Calculated properties

Ba2MgS2Cl2 (I4/mmm); r2SCAN; formation energy per atom: -2.38 eV atom⁻¹
orthorhombic PbCu<sub>2</sub>Te<sub>3</sub> (Imm2, orthorhombic), constrained to the Cu<sub>2</sub>SnTe<sub>3</sub> lattice; r2SCAN; density of states within about 0.2 eV of the Fermi energy: 0.468 states/eV per atom
tetragonal Al<sub>4</sub>Cu<sub>2</sub>Ag (I4/mmm, tetragonal), constrained to the RhCu<sub>2</sub>Al<sub>4</sub> lattice; r2SCAN; density of states within about 0.2 eV of the Fermi energy: 0.247 states/eV per atom
Al2InGaPSb3 (Amm2); PET-MAD-S 1.6 (machine-learned potential); cell volume per atom: 28.3 Å^3/atom
L12 MnPt3 (Pm-3m); OFR2; cell volume per atom: 14.7 Å^3/atom; vs lab value: volume = 14.83 Å³/atom (diffraction)
tetragonal Pd<sub>2</sub>NiTi (P4/mmm, tetragonal), pressure: 3 GPa; r2SCAN; volumetric strain: -1.431 %
Heusler SnNi<sub>2</sub>Nb; PBEsol+DMFT; largest persistent d-electron local moment in the paramagnet: 0.112 μB; max. instantaneous d moment: 1.726 μB; quasi-particle mass in units of the bare band mass: 1.219
Zr3P4 (I-43d); r2SCAN; cell volume per atom: 17.6 Å^3/atom
tetragonal Ni<sub>2</sub>PtCoN (P4/mmm, tetragonal); MACE-MPA-0 (machine-learned potential) (remark: not the ground state); bulk modulus: 215 GPa
tetragonal AlPdMg<sub>4</sub> (I422, tetragonal); HSE06; cell volume per atom: 19.7 Å^3/atom
Ti4IrCu (P4/mmm); PET-OMat-S (machine-learned potential); cell volume per atom: 15.5 Å^3/atom
orthorhombic Al<sub>2</sub>PtRh (Pmmm, orthorhombic); r2SCAN; formation energy per atom: -1.07 eV atom⁻¹